Calculated properties

crystal, space group, theory, volume per atom [Å^3/atom], lab value
Na3CaW4O7N5, P1, r2SCAN+rVV10, 11.6, -
yttrium fluoroselenide, P4/nmm, r2SCAN, 17.7, YSeF (Pnma): volume = 21.28 Å³/atom (diffraction)
LuZn4, I4/mmm, r2SCAN, 17.1, -
Tl2ThSnTe4, P2/c, r2SCAN+rVV10, 35.7, -
LiPCl6, R-3, r2SCAN+rVV10, 20.9, -
Rb2CuAuCl6, I4/mmm, r2SCAN+rVV10, 25.6, -
Na4Tl15Te20, C2, r2SCAN+rVV10, 32.6, -
AsPS3, C2, r2SCAN+D4, 23.9, -
CsBiCdCl6, P312, r2SCAN+rVV10, 35.1, -
TlBiF4, P4/mmm, r2SCAN, 17.6, -
Na2SnSb2, I-42d, r2SCAN, 32.8, -
GaTeBr3Cl4, P3, r2SCAN+D4, 37.3, -